crystal  symmetry  case  theory  electronic permittivity  experiment
cubic BaF2  Fm-3m  on the r2SCAN+D4 structure  r2SCAN  2.28  electronic permittivity 2.15
cristobalite-like BPO4  -  structure relaxed at the r²SCAN level  r²SCAN with independent particles and r²SCAN's gap  2.61  electronic permittivity 2.7 (tetragonal I-4, single crystal, in the basal plane, 300 K, FTIR reflectivity)
CdIn2S4  Fd-3m  on the r2SCAN+D4 structure  r2SCAN  6.35  electronic permittivity 6.5
MgTa2O6  P42/mnm  -  RPBE  5.03  -
Y3Al5O12 garnet  -  -  HSE06+D3  3.30  electronic permittivity 3.5 (garnet)
LiMnPO4  Pnma  -  PBE+U  2.97  -
2H-GaS  -  r2SCAN-D4 optimized structure  r2SCAN  5.83  electronic permittivity 6.7 (hexagonal, in the basal plane)
trigonal Mn4Nb2O9  P-3c1, No. 165  -  revPBE  6.91  -
huanzalaite (MgWO4)  -  -  PBE+U  4.24  -
NaCl-type CaSe  -  -  revPBE+D3  5.68  electronic permittivity 5.04 (rock-salt)
trigonal Sr5Nb4O15  P-3c1, No. 165  -  revPBE  4.78  -
hexagonal Be3Al2Si6O18  P6/mcc, No. 192  structure relaxed at the r²SCAN level  r²SCAN with independent particles and HSE06's gap  2.36  -